crystal; symmetry; case; method; volume per atom [Å³/atom]; observed
tetragonal NbLuO₄; P-4m2, no. 115; at 10 GPa; PBEsol; 10.5; -
tetragonal Pb₂Cs₂Cl₃I₃; P-4m2, no. 115; at 6 GPa; PET-MAD-S 1.6 (machine-learned potential); 36.2; -
tetragonal Sn₂Hf₄SiGeO₁₆; P-4m2, no. 115; +0.8% strain applied along the [110] axis; SevenNet-l3i5 (machine-learned potential); 12.4; -
trigonal Ni₂PI; P3m1, no. 156; -; PBEsol; 19.0; -
hexagonal Nb₅N₆; P6₃/mcm, no. 193; (11-20) biaxial strain, ε = +1.5%; PET-OMat-S (machine-learned potential); 11.6; unstrained Nb5N6 (P63/mcm): volume = 11.02 Å³/atom (diffraction)
monoclinic Mo₂WZrN₄; P2/m, no. 10; -1.5% strain applied along the [010] axis; r2SCAN; 10.5; -
fct PtCo; -; -; LAK; 14.0; volume = 13.34 Å³/atom (diffraction)
orthorhombic SiO₂; Cmce, no. 64; +0.5% strain applied along the [010] axis; PBEsol; 17.5; unstrained SiO2 (P3221): volume = 12.56 Å³/atom (298 K, diffraction)
hexagonal RuHfB; P-62m, no. 189; -; MACE-MPA-0 (machine-learned potential); 13.2; -
HfZrO4; P21/m; -; PBE; 11.4; -
delta-AuSn; P63/mmc; -1.5% biaxial strain in the (11-20) plane; PBEsol; 22.2; unstrained AuSn (P63/mmc): volume = 22.35 Å³/atom (diffraction)
InGaSe2; R3m; -; PBEsol+D3(BJ); 25.0; -
InGaN2; P-4m2; -; LDA; 13.1; -
tetragonal Zr₂GeSiO₈; I-4, no. 82; -1.2% strain applied along the [001] axis; rigid-ion Morse (force field); 10.2; -
hcp Mg; P6₃/mmc, no. 194; -; PET-OMAD-S (machine-learned potential); 22.4; volume = 23.79 Å³/atom (diffraction)
Cs2V2Sb2O7; P-3m1; -; PBE+U; 22.5; -